Simulation summary

Within r²SCAN0, TlCl (space group Pm3̄m) is found to have a calculated band gap of 3.80 eV. Experiment gives TlCl (Pm-3m) a band gap of 3.22 eV (indirect).
Yb₂Ni₁₂P₇ (space group P6̄) was studied in BLYP, where its lattice constant a equals 9.220 Å and its lattice constant c equals 3.767 Å. Experiment gives it a = 9.051, c = 3.658 Å (diffraction).
Within PBE, α-K₂Hg₃Sn₂S₈ is found to have a volume of 30.0 Å³ per atom. Measurements on it find a volume of 27.20 Å³/atom (293 K, diffraction).
AlB2-type TiB₂ (space group P6/mmm) was studied in PBE+D3, where its isotropic shear modulus equals 276 GPa, its isotropic Young's modulus equals 617 GPa, its isotropic Poisson's ratio equals 0.117, its elastic constant C11 equals 688 GPa, its elastic constant C12 equals 68.8 GPa and its elastic constant C13 equals 113 GPa. Experiment gives it a shear modulus of 263 GPa (isotropic average), a Young's modulus of 540 GPa (ceramic, hot pressed), a Poisson's ratio of 0.11 (ceramic, hot pressed), a C11 of 690 GPa (single crystal), a C12 of 48.98 GPa (single crystal, 300 K) and a C13 of 101 GPa (hexagonal).
chalcostibite CuSbS2 (space group Pnma) was studied in BLYP, where its calculated band gap equals 0.57 eV. Measurements on it find a band gap of 1.5 eV (direct, p-type).
Within G₀W₀@r²SCAN, beta-Ga2Se3 (space group Cc) (on the r2SCAN structure) is found to have a calculated band gap of 2.49 eV. Experimentally, it has a band gap of 1.98 eV (β, 300 K, electrical).
hcp Tc (space group P63/mmc) was studied in AM05, where its volume equals 13.9 Å³ per atom. In experiments on it, the volume is 14.30 Å³/atom (diffraction).
Within rVV10, γ-CuI (space group F4̄3m) is found to have a longitudinal speed of sound of 3.28 km/s, a transverse speed of sound of 1.57 km/s and a Debye temperature of 170 K. In the lab, CuI (F-43m) shows a longitudinal speed of sound of 2.797 km/s (zincblende, single crystal, 300 K, Hill average of single-crystal constants, ultrasonic pulse) and a Debye temperature of 165 K (from elastic constants, from the elastic constants measured by Hanson et al.).
MnGeP₂ chalcopyrite was studied in vdW-DF3-opt2, where its lattice constant a equals 5.502 Å and its lattice constant c equals 10.485 Å.
VMoO₅ (space group P4/n) was studied in MS2, where its volume equals 13.6 Å³ per atom. As measured, VMoO5 (P4/n) has a volume of 13.30 Å³/atom (diffraction).
Within HSE06, delta-YH₂ is found to have a volume of 11.7 Å³ per atom. In experiments on it, the volume is 12.02 Å³/atom (diffraction).
CsTmCdTe₃ (space group Cmcm) was studied in revPBE+D3, where its lattice constant a equals 4.399 Å, its lattice constant b equals 16.737 Å and its lattice constant c equals 11.581 Å. Measurements on it find a = 4.457, b = 16.824, c = 11.696 Å (293 K, diffraction, on the paper's own axes).